* trigonal Ir2Rh (#164): MACE-MPA-0 (machine-learned potential) heat of formation -0.01 eV per atom
* delta-TiCu (P4/mmm): MACE-MPA-0 (machine-learned potential) V/N 14.4 Å^3/atom; vs experiment: volume 14.08 Å³/atom (diffraction)
* trigonal Cd3Se2Te (#156): PET-MAD-S 1.6 (machine-learned potential) V/N 30.9 Å^3/atom
* iron pyrite (FeS2): BLYP softest optical mode frequency at q = 0 (negative if unstable) 203.2 cm^-1
* monoclinic ordered Sn0.25Ge0.75Te0.25Se0.75 (#6), biaxially strained by +1.6% in the (001) plane: rVV10 (remark: doubtful) CBM effective mass 0.25 m_0
* 3C-carborundum: DFT-PBE heat of formation -0.27 eV per atom; vs experiment: formation enthalpy -62.7 kJ/mol (3C, 298 K)
* orthorhombic ordered Ta0.5Nb0.5P (#25), uniaxial strain ε = +1.6% along [010]: PET-MAD-S 1.6 (machine-learned potential) V/N 15.9 Å^3/atom
* hexagonal Be2C2TaV (#187), biaxially strained by +1.5% in the (10-10) plane: DFT-r2SCAN computed bandgap 0.00 eV